{"formula": "Al", "sg": "Fm-3m", "case": "+1.5% biaxial strain in the (001) plane", "xc": "DFT-PBEsol", "remark": "doubtful: the k-mesh, or the interpolation on it, may be too coarse", "resistivity from phonons at 300 K (in the basal plane) [μΩ cm]": 2.515, "resistivity from phonons at 300 K (along c) [μΩ cm]": 2.560, "electron-phonon coupling constant λ": 0.441, "electrons' mean free path at 300 K [nm]": 21.14, "experiment": "unstrained Al (Fm-3m): resistivity 2.65 μΩ cm (293 K); unstrained Al (fcc, Fm-3m): resistivity 2.66 μΩ cm (300 K, eddy current conductivity), electron–phonon coupling constant 0.42 (proximity tunnelling spectroscopy)"}
{"formula": "PtCu", "sg": "I41/amd", "xc": "DFT-r2SCAN", "density of states within about 0.2 eV of the Fermi level [states/eV per atom]": 0.721, "mean Fermi velocity [10⁵ m/s]": 3.047, "Drude plasma energy (mean over directions) [eV]": 4.402, "Drude plasma energy (in the basal plane) [eV]": 4.325, "resistivity times mean free path, ρλ (mean over directions) [10⁻¹⁶ Ω m²]": 13.30, "resistivity times mean free path, ρλ (in the basal plane) [10⁻¹⁶ Ω m²]": 14.69}
{"formula": "alpha-NiS", "sg": "P63/mmc", "case": "at 5 GPa", "xc": "DFT (LDA)", "volume [Å³ per atom]": 12.2, "experiment": "NiS (P63/mmc) at ambient pressure: volume 13.71 Å³/atom (300 K, diffraction)"}
{"formula": "TiAgAl2", "sg": "P4/mmm", "xc": "DFT-r2SCAN", "lowest optical phonon at the zone centre (negative if imaginary) [cm⁻¹]": 150.2}
{"formula": "AlSb", "sg": "F-43m", "case": "at 0.5 GPa", "xc": "DFT-PBEsol", "Poisson's ratio (Hill average)": 0.278, "longitudinal speed of sound in a polycrystal [km/s]": 4.719, "transverse speed of sound in a polycrystal [km/s]": 2.616, "elastic Debye temperature [K]": 282.7, "experiment": "AlSb (F-43m) at ambient pressure: Poisson's ratio 0.268 (isotropic average of measured elastic constants), longitudinal speed of sound 4.91 km/s, transverse speed of sound 2.84 km/s; AlSb (zincblende, F-43m) at ambient pressure: Debye temperature 292 K (300 K)"}
{"formula": "HfPdPb", "sg": "F-43m", "xc": "DFT-PBEsol", "volume [Å³ per atom]": 21.5}
{"formula": "HfSiC2", "sg": "R3m", "case": "+0.5% biaxial strain in the (0001) plane", "xc": "DFT-PBEsol", "elastic constant C11 [GPa]": 283.1, "elastic constant C12 [GPa]": 93.02, "elastic constant C13 [GPa]": 98.40, "elastic constant C33 [GPa]": 365.8, "elastic constant C44 [GPa]": -8.73}
{"formula": "half-Heusler HfNiSi", "case": "at 8 GPa", "xc": "DFT-PBE", "volume [Å³ per atom]": 15.5}
{"formula": "alpha-ThSi2-type LaSi2", "xc": "DFT-PBEsol", "remark": "doubtful; without LO-TO splitting", "highest zone-center phonon frequency [cm⁻¹]": 413}
{"formula": "antifluorite Mg2Si", "xc": "GW (G₀W₀@PBE)", "calculated smallest direct gap [eV]": 2.439, "experiment": "smallest direct gap 2.27 eV (antifluorite, E0 transition at k = 0, tentative assignment, electroreflectance)"}
{"formula": "HfPtSi", "sg": "Pnma", "xc": "DFT-PBEsol", "volume [Å³ per atom]": 15.7, "experiment": "volume 15.91 Å³/atom (diffraction)"}
{"formula": "delafossite LaCuO2", "xc": "MS2", "calculated band gap [eV]": 2.67}
{"formula": "RuCoSi2", "sg": "P4/mmm", "xc": "PET-OMat-S (machine-learned potential)", "remark": "without LO-TO splitting", "highest zone-center phonon frequency [cm⁻¹]": 454}
{"formula": "Na2BrCl", "sg": "P4/mmm", "xc": "PET-OMAD-S (machine-learned potential)", "transverse speed of sound in a polycrystal [km/s]": 2.214, "elastic Debye temperature [K]": 253.1}
{"formula": "Li2CAs2", "sg": "I4/mmm", "xc": "DFT-PBEsol", "remark": "doubtful: the cell is unstable against strain in DFT", "elastic constant C11 [GPa]": 33.60, "elastic constant C12 [GPa]": 10.81, "elastic constant C13 [GPa]": 15.63, "elastic constant C33 [GPa]": 17.36, "elastic constant C44 [GPa]": -12.38}
{"formula": "Ga3AlN4", "sg": "P3m1", "xc": "DFT-PBEsol", "calculated smallest direct gap [eV]": 2.308, "experiment": "Ga3AlN4 (alloy, P63mc): band gap 3.95 eV (film, 106 nm, 300 K, spectroscopic ellipsometry)"}
{"formula": "Zr2RuC", "sg": "P63/mmc", "xc": "DFT-r2SCAN", "density of states within about 0.2 eV of the Fermi level [states/eV per atom]": 0.661, "shear modulus (Hill average) [GPa]": 80.74, "Young's modulus (Hill average) [GPa]": 211.2, "elastic constant C11 [GPa]": 301.6, "elastic constant C12 [GPa]": 94.46, "elastic constant C13 [GPa]": 132.4}
{"formula": "ScAl2GaN4", "sg": "R-3m", "xc": "DFT-PBEsol", "lowest optical phonon at the zone centre (negative if imaginary) [cm⁻¹]": 125.7, "mean lattice thermal conductivity at 300 K [W/(m K)]": 11.31, "lattice thermal conductivity across the c axis at 300 K [W/(m K)]": 13.57, "lattice thermal conductivity along the c axis at 300 K [W/(m K)]": 6.786, "mean lattice thermal conductivity at 300 K with a single isotope of each element [W/(m K)]": 11.35}
{"formula": "HfTiN2", "sg": "P-6m2", "case": "on the lattice of HfZrN2", "xc": "DFT (LDA)", "calculated band gap [eV]": 0.00}
{"formula": "InAl2NAs2", "sg": "I-4m2", "case": "+2% biaxial strain in the (001) plane", "xc": "DFT-PBEsol", "volume [Å³ per atom]": 19.2}
{"formula": "B3PN2", "sg": "Imm2", "xc": "DFT-PBEsol", "volume [Å³ per atom]": 7.6}
{"formula": "fluorite-type PtAl2", "sg": "Fm-3m", "xc": "DFT-r2SCAN", "volume [Å³ per atom]": 17.2, "experiment": "volume 17.20 Å³/atom (diffraction)"}
{"formula": "RuNi", "sg": "R-3m", "xc": "DFT-PBEsol", "density [g/cm³]": 11.02, "mean distance to the nearest neighbour [Å]": 2.557, "lattice constant a [Å]": 2.587, "lattice constant c [Å]": 12.45, "mean distance from the Ni site to its 12 nearest neighbours [Å]": 2.572}
{"formula": "B1 ZrC", "case": "at 8 GPa", "xc": "DFT-PBEsol", "bulk modulus [GPa]": 268, "experiment": "ZrC (cubic, Fm-3m) at ambient pressure: bulk modulus 223 GPa (polycrystal, 293 K)"}